Simulation summary

With optB88-vdW, we obtain for Ca2PdGa3Al4 in P-4m2 a theoretical band gap E_g of 0.0 eV. With r2SCAN, we obtain for KMn2S2 in I4/mmm a theoretical band gap E_g of 0.0 eV. With HSE03, we obtain for Ni2CuAl5 in Imm2 a theoretical band gap E_g of 0.0 eV. Calculations on Pb2Zn5S5Se2 in R3m with HSE06 yield a theoretical band gap E_g of 1.1 eV. Calculations on BaMg2GaO4F in I4/mcm with DD-PBE0 yield a theoretical band gap E_g of 5.8 eV. Calculations on Au5Cu3 in I4mm with LDA (VWN) yield a theoretical band gap E_g of 0.0 eV. Calculations on Sc6SnGeS4 in C2/m (under uniaxial strain of -2% in the [010] direction) with HSE06 yield a theoretical band gap E_g of 0.0 eV. With r2SCAN, we obtain for Ti2RuNi2Si5 in I4mm (ordered I4mm structure with 56% unlike-atom pairs) a theoretical band gap E_g of 0.0 eV. With AM05, we obtain for Sn5GeN8 in R-3m a theoretical band gap E_g of 0.4 eV. With HISS, we obtain for AuZnGa2 in Cmcm a theoretical band gap E_g of 0.0 eV. Calculations on CN in Pnnm with PBEsol yield a theoretical band gap E_g of 3.8 eV. With HLE17, we obtain for C10H8As3O6V in C2 a theoretical band gap E_g of 1.9 eV. Calculations on NbMoCu2Al4 in P-4m2 with HSE06 yield a theoretical band gap E_g of 0.0 eV. Calculations on α-B in R-3m with PBEsol yield a theoretical band gap E_g of 1.3 eV. Experiment gives B (phase not stated) a band gap of 1.56 eV. Calculations on TiSn2TaO6 in Fm-3m with r2SCAN yield a theoretical band gap E_g of 0.0 eV. With GW (G₀W₀@PBE), we obtain for CdZn3O4 in Cm a theoretical band gap E_g of 1.1 eV. In experiments on CdZn3O4 (alloy, P63mc), the band gap is 2.46 eV (film, near-band-edge luminescence). Calculations on Na3Mn2BiO6 in C2 with PBEsol yield a theoretical band gap E_g of 1.1 eV. Calculations on chalcopyrite AgGaTe2 (at 2 GPa) with MS0 yield a theoretical band gap E_g of 0.6 eV. In the lab, AgGaTe2 (chalcopyrite, I-42d) at ambient pressure shows a band gap of 1.32 eV (direct). Calculations on GaB2N2Sb in Fmm2 with HSE06 yield a theoretical band gap E_g of 0.0 eV. With r2SCAN, we obtain for ZnAl2SnO6 in R3 (ordered R3 structure with 77% unlike-atom pairs) a theoretical band gap E_g of 3.6 eV. With r2SCAN, we obtain for BiCuHf2N4 in Cmcm a theoretical band gap E_g of 0.3 eV. With r2SCAN, we obtain for CaY2O4 in Fd-3m a theoretical band gap E_g of 4.8 eV. With DD-RSH-CAM, we obtain for SrHgGeSe4 in Ama2 a theoretical band gap E_g of 2.4 eV. When SrHgGeSe4 (Ama2) is measured, the optical gap is 2.42 eV (at an unstated temperature). Calculations on In7N3P3As in Imm2 with HSE06 yield a theoretical band gap E_g of 0.0 eV. With PBEsol, we obtain for V3SnO8 in P2 ((100) plane strained biaxially by +2.25%) a theoretical band gap E_g of 0.0 eV. Calculations on cubic perovskite BaTiO3 with HSE06 yield a theoretical band gap E_g of 3.3 eV. As measured, it has a band gap of 3.41 eV (thermal gap from high-temperature equilibrium conductivity (above 600 C), conductivity minimum vs PO2). With r2SCAN, we obtain for BaCa4Te3Se2 in Cm ((010) plane strained biaxially by +1.2%) a theoretical band gap E_g of 1.9 eV. With HSE03, we obtain for HgTe in P3221 (-1.2% uniaxial strain along [0001]) a theoretical band gap E_g of 1.2 eV. In the lab, unstrained HgTe (F-43m) shows a band gap of 0 eV (a semimetal, at an unstated temperature). With r2SCANh, we obtain for In3Ga2As5 in C2 ((100) plane strained biaxially by +1.2%) a theoretical band gap E_g of 0.7 eV. With DSH, we obtain for C2HgN2 in I-42d (+3% shear strain between [110] and [001]) a theoretical band gap E_g of 8.6 eV. With HSE06+D3(BJ), we obtain for HfSn2Te6 in C2/m (under uniaxial strain of -1% in the [001] direction) a theoretical band gap E_g of 0.0 eV. With HISS+SOC, we obtain for C12H30I4N2 in C2/m (at 3 GPa) a theoretical band gap E_g of 2.9 eV.